hybrid DFT (HSE06) run on RbPbF3 [P2_1/c, no. 14] finished: computed least direct gap = 5.32 eV
DFT-PBE run on KMnCrS4 [P21/m] finished: density = 2.92 g/cm³, energy above competing phases = -49 meV/atom, cohesive energy = 3.88 eV/atom
r2SCAN+rVV10 run on RbBF4 [I-4, no. 82] finished: volume = 14.0 Å³ per atom [measured: RbBF4 (Pnma): volume 15.61 Å³/atom (diffraction)]
r2SCAN+rVV10 run on ilmenite-type ZnTiO3 [R-3] finished: density = 5.24 g/cm³, energy above competing phases = -4 meV/atom, cohesive energy = 5.74 eV/atom [measured: density 5.16 g/cm³]
DFT-PBE run on ZnSO4 [Pc] finished: volume = 15.7 Å³ per atom [measured: ZnSO4 (Pnma): volume 11.48 Å³/atom (diffraction)]
DFT (r2SCAN) run on LuYTa2O8 [C2, no. 5] finished: formation energy = -3.54 eV per atom
r2SCAN+rVV10 run on KPa(BO3)2 [R-3, no. 148] finished: shear modulus = 25 GPa, Young's modulus = 64 GPa
hybrid DFT (HSE06) run on YCu3S3 [R-3, no. 148] finished: volume = 17.8 Å³ per atom
DFT (r2SCAN) run on CuNiO(PO4) [C2/c] finished: volume = 10.5 Å³ per atom
DFT (r2SCAN) run on TlPdSb2O8 [P-1, no. 2] finished: volume = 12.2 Å³ per atom
DFT (r2SCAN) run on LiGaSiO4 [I-4, no. 82] finished: volume = 11.8 Å³ per atom [measured: LiGaSiO4 (R3): volume 11.64 Å³/atom (diffraction)]
hybrid DFT (HSE06) run on CsHgSF [P-1] finished: computed least direct gap = 3.70 eV, density = 4.79 g/cm³
rev-vdW-DF2 run on Cs2TiI6 [P-3m1] (remark: the crystal is unstable) finished: energy to give off solid I = 0.62 eV per I atom
DFT (r2SCAN) run on CaRu2Si [R-3m, no. 166] finished: volume = 16.8 Å³ per atom
vdW-DF3-opt2 run on BaPtO3 [Pm-3m, no. 221] finished: formation energy = -1.54 eV per atom
DFT (r2SCAN) run on NaBC2O6 [C222_1, no. 20] finished: density = 2.20 g/cm³, energy above competing phases = 7 meV/atom, cohesive energy = 5.77 eV/atom
DFT (r2SCAN) run on RbMg3Co2Tl6 [P6/mmm] finished: volume = 24.4 Å³ per atom
hybrid DFT (HSE06) run on K2TcO4 [I4/mmm, no. 139] finished: computed least direct gap = 1.41 eV, density = 3.93 g/cm³
DFT (r2SCAN) run on SrAu2F8 [I4/m, no. 87] finished: formation energy = -2.04 eV per atom
DD-RSH-CAM with spin-orbit coupling run on NaZnP [P4/nmm, no. 129] finished: computed excess of the least direct gap over the band gap by DD-RSH-CAM = 0.00 eV
DFT (r2SCAN) run on Ba(OH)Cl·2H2O [P4/nmm] finished: net magnetic moment = 0.00 μB per atom
r2SCAN+U+rVV10 run on Rb2MnTiCl6 [C2/m, no. 12] finished: volume = 26.1 Å³ per atom
r2SCAN+U run on MoReN2F4 [Imm2, no. 44] finished: formation energy = -1.62 eV per atom
DFT (r2SCAN) run on Ac2PtGe [Fm-3m, no. 225] finished: net magnetic moment = 0.00 μB per atom
DFT (r2SCAN) run on Rb2CuAuF8 [Fmmm] finished: volume = 18.1 Å³ per atom
PBEsol, fully quasi-harmonic run on hexagonal elpasolite Cs2NaAlF6 [R-3m, no. 166] finished: mean linear thermal expansion at 300 K in the full quasi-harmonic approximation by PBEsol = 42.7 10⁻⁶/K
DFT (r2SCAN) run on Lu2WO6 [Fddd] finished: net magnetic moment = 0.00 μB per atom
DFT (r2SCAN) run on KNaPdC2 [P3m1, no. 156] finished: shear modulus = 16 GPa, Young's modulus = 42 GPa
DFT (r2SCAN) run on CuFeO(PO4) [C2/c] finished: largest altermagnetic splitting = 0.33 eV, mean altermagnetic splitting = 0.067 eV, lead of the best altermagnetic order over the best other = 22.4 meV per magnetic atom
DFT (r2SCAN) run on MgCoGe [P4/nmm, no. 129], ISPIN = 1 finished: volume = 15.2 Å³ per atom
DFT-PBE run on Mg2In5Bi [P4/mmm, no. 123] finished: computed band gap = 0.00 eV
r2SCAN+U run on Mn3GeO5 [P-31m, no. 162] finished: net magnetic moment = 0.00 μB per atom